Simulation summary

wurtzite gallium nitride in P6₃mc (B4-type starting model) was studied in PET-OMat-S (machine-learned potential) (remark: doubtful: it includes the strain energy of another functional's geometry), where its formation energy equals -0.5 eV/atom. Measurements on it find a formation enthalpy of -100 kJ/mol.
Within SevenNet-0+D3(BJ) (machine-learned potential), tetragonal MgSn₂ZnO₄ in P4mm is found to have a formation energy of -1.6 eV/atom.
orthorhombic NaZnHBr₂ in Pmmm was studied in DFT (PBEsol), where its formation energy equals -0.8 eV/atom.
Within DFT (PBE), cubic KLaHf₂O₆ in Fm3̄m is found to have a formation energy of -3.2 eV/atom.